crystal, space group, case, theory, result, experiment
ordered Ga1.5Al0.5O3, R-3, -, r2SCAN meta-GGA, calculated band-gap energy 4.21 eV, "Ga1.5Al0.5O3 (alloy, monoclinic beta, C2/m): band gap = 5.15 eV (film, XPS energy loss onset)"
Fr2CsH3, P-3m1, element: H, "PBEsol, harmonic", minimum PBEsol ω_opt at Γ (< 0 if imaginary) 54 cm-1; PBEsol wavenumber of the highest mode at q = 0 with no LO-TO correction 482 cm-1; lowest cell-doubling zone-boundary phonon frequency from PBEsol (imaginary frequencies given as negative) 7 cm-1; most negative imaginary-mode wavenumber calculated with the PBEsol functional (0 if none) 0 cm-1; PBEsol highest phonon frequency ω_max 672 cm-1; centroid of the PBEsol phonon density of states 253 cm-1, -
HgMg17Si9, R3, "temperature: 300, bands: hse06, carriers: holes, doping: 19", r2SCAN's bands fitted to HSE06's (with spin-orbit coupling), band gap used in the calculation (HSE06 with spin-orbit coupling) 0.49 eV, -
CsGe2Te4Tl, P21/c, -, r2SCAN+rVV10, cell volume per atom 37.9 Å^3/atom, -
O8Si2V3, Pc, -, r2SCAN+U, "MFP above which phonons contribute half of κ_L at 300 K from the Boltzmann transport equation with r²SCAN+U 87.2 nm; four-phonon contribution to the total scattering rate of heat-carrying phonons at 300 K (BTE, r2SCAN+U) 1.5 %", -
Ga3Ti, Pm-3m, -, "r2SCAN, from the Fermi surface", mean free-carrier plasma frequency ω_pl 6.80 eV, -
LaPb2SSe4SnTl, R3m, (0001) face, r2SCAN meta-GGA, surface formation energy 0.23 J/m², -
C5H8ON2F4, C2/c, -, HSE06+D3, net magnetic moment μ 0.00 μB per atom, -
LaSSn, P4/nmm, -, r2SCAN+rVV10, bulk modulus B_0 71 GPa, -
Cl4H2SZn4, I-4, -, HSE06 hybrid DFT, cell volume per atom 24.6 Å^3/atom, -
ordered Cd0.25Zn0.75Se, P63mc, (10-10) face, r2SCAN+rVV10, surface formation energy 0.47 J/m², -
AlCNSi, R3m, "temperature: 300, grain: 20", r2SCAN meta-GGA, "κ_ph ∥ c (300 K, BTE, r2SCAN) 226.64 W/(m·K)", -